delafossite-type CuTaN2, biaxially strained by -0.8% in the (10-10) plane | DFT-r2SCAN | volume 12.3 A^3/atom [measured: unstrained CuTaN2 (R-3m): volume = 12.38 Å³/atom (293 K, diffraction)]
YLuO3 [P3m1], -2% biaxial strain in the (11-20) plane | DFT-PBE | volume 13.0 A^3/atom
Pb2SnTiO6 [Fm-3m] | DFT-PBEsol | frequency of the lowest Γ-point optical mode (negative values denote imaginary frequencies) -139.0 cm-1
NaAlSi2O6 jadeite, biaxially strained by -0.75% in the (001) plane | HSE06@PBE | calculated bandgap 7.55 eV
Sc2Ge3Se6 [R3m] | rev-vdW-DF2 | E_f -0.89 eV per atom
ordered LiTa0.5Nb0.5O3 [R3, #146], 25% unlike-species pairs, R3 ordering | DFT-PBE | volume 11.5 A^3/atom
rock-salt RbI [Fm-3m, #225], at p = 3 GPa | GW (G0W0@PBE) | calculated Eg (direct) 6.214 eV [measured: RbI (rocksalt, Fm-3m) at ambient pressure: band gap = 6.1 eV]
SnPb2S3 [Immm, #71], biaxially strained by +4.5% in the (001) plane | WC | volume 26.3 A^3/atom
ScGa2AlN4 [P-42m] | DFT-PBEsol | average electron effective mass 0.27 mₑ
SnPbGe2 [Pmm2, #25], biaxially strained by -2.4% in the (100) plane | DFT-PBEsol | first-shell Pb bond distance (max.) 2.835 Å | (100) out-of-plane strain 2.550 %
ZnO [F-43m], +1.8% shear strain between [001] and [110] | PBE+D4+U | calculated Eg (direct) 1.368 eV [measured: unstrained ZnO (zinc blende, F-43m): band gap = 3.27 eV]
MnNiP2S6 [C2, #5], biaxially strained by -3.6% in the (001) plane | TASK | net magnetization 0.30 μB/atom